When a 2D sheet of GaIn5Se6 is calculated with HSE06@PBE (remark: doubtful), the VBM depth below vacuum is 6.30 eV. We ran DFT (PBEsol) on a neutral Sb monovacancy (site 2 of 3) in Al6PAs2Sb3 (P3m1) (48-atom cell) and found that its mean outward relaxation of the nearest neighbours around the defect is -0.337 angstrom and its largest host-atom relaxation distance is 0.461 angstrom. We ran DFT (PBEsol) on the (111) Cu3Au-type MnNi3 surface (4.0 Å film) and found that its net magnetization is 1.39 μB/atom. When substitutional Ag on the Mg site in Zn3MgO4 (P3m1) (1 in 4) is calculated with PW91 (remark: doubtful: it includes the strain energy of another functional's geometry), the ΔE_sub is 6.47 eV. We ran DFT (PBEsol) on TiHfCO (R3m) and found that its electronic DOS in a window of about ±0.4 eV centered on the Fermi energy is 0.358 states/eV per atom. When the (10-10) MoTiN2 surface (P-3m1) (9.8 Å film) is calculated with DFT (PBE), the WF is 3.91 eV. When a neutral Al monovacancy (site 3 of 3) in Al3GaO6 (R3) (40-atom cell) is calculated with PBE+D4, the total magnetic moment per cell is 3 Bohr magnetons and the largest local magnetic moment (spin contribution) is 0.351 Bohr magnetons. We ran PBE0@PBE on the (001) PbCl2-type barium bromide surface (4.9 Å film) and found that its VBM depth below vacuum is 8.63 eV. We ran MACE-MPA-0 (machine-learned potential) on SrCa2Hg3 (P-3m1) and found that its E_form is -0.54 eV atom⁻¹. When Sr2HfZrO6 (I4/m) is calculated with MACE-MPA-0+D3(BJ) (machine-learned potential), the E_mix (ref. SrHfO3 and SrZrO3, both I4/mcm) is 0.948 meV per atom. We ran r²SCAN+D3(BJ) on a 2D sheet of 4H-gallium selenide (1 layer) and found that its E_vac − E_CBM is 3.59 eV. In experiments on GaSe (phase not stated), the electron affinity is 3.35 eV. When a sheet of YBr (P-3m1) (3 layers) is calculated with vdW-DF, the WF is 4.44 eV. We ran rSCAN on the (110) surface of MoNi (P4/mmm) (11.1 Å film) and found that its computed bandgap is 0.00 eV. We ran RPBE+D3(BJ) on the (11-20) surface of HgZnTe2 (P3m1) (6.7 Å film) and found that its E_vac − E_CBM is 3.40 eV. We ran PBE+D3 on AlGaInAs3 (Imm2) (remark: doubtful: the gap is so narrow that the bands may be inverted) and found that its hole effective mass (harmonic mean over directions) is 0.059 m_0. We ran DFT (PBEsol) on the (100) Co2W2BAs surface (Pmn21) (3.4 Å film) and found that its surface formation energy is 2.72 J m-2. When the (010) surface of TaW6 (Fmmm) (6.7 Å film) is calculated with DFT (r2SCAN), the electronic DOS in a window of about ±0.2 eV centered on the Fermi energy is 0.826 states/eV per atom. When a 2D sheet of tin monoxide (Pmn21) (2 layers) is calculated with SCAN (remark: doubtful), the hole effective mass (harmonic mean over directions) is 3.284 m_0. When a (0001) film of Si3N4 (about 7 Å thick, with As for the outermost N) is calculated with DFT (PBE), the computed bandgap is 1.16 eV. When the (10-11) AlGaO3 surface (R-3) (16.1 Å film) is calculated with optB88-vdW (remark: doubtful: it includes the strain energy of another functional's geometry), the surface formation energy is 2.16 J m-2. When the (101) surface of WPt (P4/mmm) (11.4 Å film) is calculated with DFT (PBE), the WF is 5.17 eV. We ran HSE06@PBE on a 2D sheet of InSbSTe2 (R3m) (2 layers) (remark: doubtful) and found that its VBM depth below vacuum is 5.64 eV. When the (010) SnAgAu2 surface (Cmcm) (10.2 Å film) is calculated with DFT (r2SCAN) (remark: doubtful: it includes the strain energy of another functional's geometry), the surface formation energy is 0.44 J m-2. We ran HSE06@PBE on the (001) surface of stishovite (SiO2) (P42/mnm) (4.0 Å film) and found that its computed bandgap is 3.86 eV. Experiment gives bulk SiO2 (P42/mnm) an optical gap of 8.75 eV (single crystal, 290 K, optical absorption threshold).